Simulation summary

According to revPBE, the NiCu(100) surface (C2/m) (8.1 Å film) (remark: doubtful: it includes the strain energy of another functional's geometry) has a surface energy of 1.70 J/m².

According to PBE0, Ti4Ni4Si3Ge (P-43m) (remark: doubtful: it includes the strain energy of another functional's geometry) has an energy of mixing from TiNiSi and TiNiGe in the F-43m structure of 0.212 meV/atom.

According to DFT (PBEsol), Mg2CdZn3O6 (R3) has a formation energy of -1.78 eV per atom.

According to HSE06@PBE, a sheet of α-GeSe (Pnma) (3 layers) has an electron affinity of 3.41 eV. When GeSe (Pnma) is measured, the electron affinity is 4.27 eV (ionisation energy less the band gap).

According to r2SCAN+rVV10, the (110) surface of HfSiO4 (I41/amd) (11.6 Å film) (remark: doubtful: it includes the strain energy of another functional's geometry) has a surface energy of 1.74 J/m².

According to DFT-LDA, the WGeSi(100) surface (I4mm) (9.9 Å film) has a work function of 5.07 eV.

According to WC, the ordered PbS0.5Te0.5(11-20) surface (R-3m) (4.4 Å film) has an electron affinity of 3.33 eV.

At the LAK level, molybdenum diphosphide (MoP2) (C2/m) shows a calculated band gap of 0.00 eV. When MoP2 (orthorhombic Cmc21) is measured, the band gap is 0 eV (metallic, no gap).

According to rVV10, a substitutional iodine impurity at the selenium site (I_Se) (site 2 of 4) in ordered W0.75Mo0.25Se2 (P-6m2) (1 in 32) has a substitution energy of 1.63 eV.

According to rev-vdW-DF2, Cu2ZnSnSe2S2 (P1) has a formation energy of -0.44 eV per atom.

At the DFT (PBE) level, the SnPtSe4(110) surface (Imma) (8.2 Å film) shows an ionization potential of 5.47 eV.

At the MACE-MPA-0 (machine-learned potential) level, a nanosheet of InGaSSe (R3m) (1 layer) (remark: doubtful: it includes the strain energy of another functional's geometry) shows a formation energy of -0.55 eV per atom.

According to DFT-LDA, P substituting for Se in TaMoSe2Te2 (P-6m2) (25% P) (remark: doubtful: the cells may differ in a second way, such as a distortion that only some of them made, so their differences needn't come from the stated change) has a density of states within about 0.4 eV of the Fermi level of 0.515 states/eV per atom.

At the rigid-ion Morse (force field) level, BaSrSnTiO6 (Pmm2) (remark: doubtful: the cell and its end members may not have kept one structure) shows an energy of mixing from Ba2SnTiO6 and Sr2SnTiO6 in the P4mm structure of 1.851 meV/atom.

At the LDA (VWN) level, the CoPt2Ni(110) surface (Pmmm) (8.6 Å film) shows a net magnetic moment of 0.81 μB per atom.

At the GLLB-SC level, the Ge3STe2(010) surface (Cm) (8.1 Å film) shows a calculated band gap of 1.35 eV.